Simulation summary

Compound  Symmetry  Case  Functional  Remark  Result  lab value
HgGaSbTe  R3m  -  DFT (PBEsol)  -  c44 19.25 GPa; polycrystalline Poisson's ratio ν (Hill average) 0.301; polycrystalline P-wave velocity 3.282 km/s; polycrystalline transverse sound velocity 1.750 km/s; θD^el 184.6 K  -
PtIrGeSi  Pm  +1.5% biaxial strain in the (010) plane  DFT (r2SCAN)  -  density of states within about 0.2 eV of the Fermi energy 0.173 states/eV per atom; strain energy 6.780 meV per atom; mean in-plane stress (negative in compression) 4.656 GPa  -
HfCoGa5  P4/mmm  -  r2SCAN+rVV10  -  E_f -0.37 eV per atom  -
Sc4ZrCd5  P4/mmm  -  WC  -  calculated bandgap energy 0.00 eV  -
MnH12TeO9  R3  at 3 GPa  TPSS  -  conduction-band effective mass 1.99 m_e  -
MgTi3C  Pm-3m  -  DFT (PBEsol)  -  density of states within about 0.2 eV of the Fermi energy 0.592 states/eV per atom  -
Fe4Pt4Ni  I4/mmm  at 16 GPa  HSE12  -  calculated bandgap energy 0.00 eV  -
Na3CrBr6  P-31c  -  DFT (PBEsol)  -  E_f -1.35 eV per atom  -
Cs2LiCoC6N6  Fm-3m  -  rSCAN  -  E_f -0.29 eV per atom  -
MoRu6Co3  P3m1  -  hybrid DFT (HSE06)  -  total magnetic moment per atom 0.67 μ_B/atom  -
Cu2ZnTiS4  I-4  -  DFT (r2SCAN)  -  conduction-band effective mass 0.81 m_e  -
Ga7Ge5  Cm  -  PET-OMAD-S (machine-learned potential)  doubtful; without LO-TO splitting  highest Γ-point phonon frequency 183 1/cm  -
RbIrS2  P6_3/mmc  -  SCAN  -  E_f -0.83 eV per atom  -
C4O2Se4  P21/c  +1.5% biaxial strain in the (010) plane  r2SCAN+D4  -  mean atomic volume 19.6 Å³ per atom  -
Fe3GaZn2  P4/mmm  -  PBEsol+DMFT  -  largest screened d-shell local moment in the paramagnetic phase 1.836 μB; maximum equal-time d-shell moment 2.270 μB; quasiparticle mass renormalization 3.907  -
CaCoPtSi2  I-4m2  -  hybrid DFT (HSE06)  doubtful  E_f -0.79 eV per atom  -
scheelite-type ScVO4  I41/a  -1% biaxial strain in the (001) plane  hybrid DFT (HSE06)  -  mean atomic volume 10.3 Å³ per atom  unstrained ScVO4 (I41/amd): volume 11.72 Å³/atom (diffraction)
Ta2TiNb3C6  P3m1  -  PET-MAD-S 1.6 (machine-learned potential)  -  mean atomic volume 13.9 Å³ per atom  -
BaLa2Ir  R-3m  +1% biaxial strain in the (0001) plane  DFT (PBEsol)  -  mean atomic volume 39.0 Å³ per atom  -
FeCo3Pd  P-1  -  EAM (force field)  -  mean atomic volume 12.1 Å³ per atom  -
LiBa2AgP2  P-6m2  -  DFT (r2SCAN)  without LO-TO splitting  highest Γ-point phonon frequency 347 1/cm  -
Zr2BiAs  R-3m  -  hybrid DFT (HSE06)  -  c13 82.56 GPa; c33 161.7 GPa; c44 79.31 GPa; polycrystalline Poisson's ratio ν (Hill average) 0.285; polycrystalline P-wave velocity 4.547 km/s; polycrystalline transverse sound velocity 2.494 km/s  -
CaTiSeO6  P-31c  -  vdW-DF  doubtful: it includes the strain energy of another functional's geometry  ΔE relative to the P312 configuration -3.593 meV per atom  -
AgInVF6  F-43m  -  PET-OMat-S (machine-learned potential)  -  mean atomic volume 18.2 Å³ per atom  -